First-principles data

Ni3In in P63/mmc, Cr substituting for In, 1 in 6 / r2SCAN / DOS within ~0.4 eV of EF: 0.910 states/eV per atom / near-EF spin polarization: -27.45 % / total spin magnetic moment of the cell: 8.554 Bohr magnetons / highest spin magnetic moment among all atomic sites: 2.872 Bohr magnetons
AuCuSn2 in No. 156, cadmium replacing tin (site 1 of 8), 1 of 24 replaced / PBEsol / DOS within ~0.4 eV of EF: 0.342 states/eV per atom
Zr4N in No. 221, neutral zirconium monovacancy (12-fold site), simulation box of 40 atoms / r2SCAN+SOC / DOS within ~0.4 eV of EF: 0.800 states/eV per atom
Sc4ZrN4 in No. 87, neutral zirconium monovacancy, simulation box of 36 atoms / BEEF-vdW / DOS within ~0.4 eV of EF: 0.361 states/eV per atom
Zr6CoIn2 in No. 189, hafnium replacing zirconium (13-fold site), 1 of 18 replaced / r2SCAN / DOS within ~0.4 eV of EF: 1.060 states/eV per atom
MgRh2Si in P4/mmm, neutral Rh-on-Si antisite, 32-atom cell / PBEsol / DOS within ~0.4 eV of EF: 0.404 states/eV per atom
CuZr2Sb3 in No. 115 / PBEsol / DOS within ~0.4 eV of EF: 0.563 states/eV per atom
Ti3Hf2C2N3 in No. 166 / HSE06 / DOS within ~0.4 eV of EF: 0.253 states/eV per atom
Nb7Pt in R-3m, Au substituting for Pt, 1 in 4 / r2SCAN-L / DOS within ~0.4 eV of EF: 0.865 states/eV per atom
HfNbNiGe2 in No. 12, aluminum replacing nickel, 1 of 6 replaced / optB88-vdW / DOS within ~0.4 eV of EF: 0.446 states/eV per atom
MnGaGe in No. 129, arsenic replacing gallium, 1 of 8 replaced / TM / DOS within ~0.4 eV of EF: 0.445 states/eV per atom / near-EF spin polarization: -37.97 % / total spin magnetic moment of the cell: 11.44 Bohr magnetons / highest spin magnetic moment among all atomic sites: 1.759 Bohr magnetons
YNi3Si3 in No. 139, gold replacing nickel (5-fold site), 1 of 12 replaced / HSE06 / DOS within ~0.4 eV of EF: 0.277 states/eV per atom
Nb2CN in Cmc21, neutral Nb vacancy, 32-atom cell / r2SCAN / DOS within ~0.4 eV of EF: 0.443 states/eV per atom
Fe3Ge in No. 221 / HSE03 / DOS within ~0.4 eV of EF: 0.416 states/eV per atom / near-EF spin polarization: -34.20 % / highest spin magnetic moment among all atomic sites: 3.005 Bohr magnetons; vs expt.: ordered moment 2.2 μB (for Fe, magnetization and Mossbauer spectroscopy)
Ca5Mg in No. 187, neutral calcium monovacancy (site 2 of 3), simulation box of 24 atoms / HSE06 / DOS within ~0.4 eV of EF: 0.883 states/eV per atom
Ca4AuGa3 in No. 25, neutral gold on the gallium site (site 2 of 3), simulation box of 32 atoms / r2SCAN+rVV10+SOC / DOS within ~0.4 eV of EF: 0.639 states/eV per atom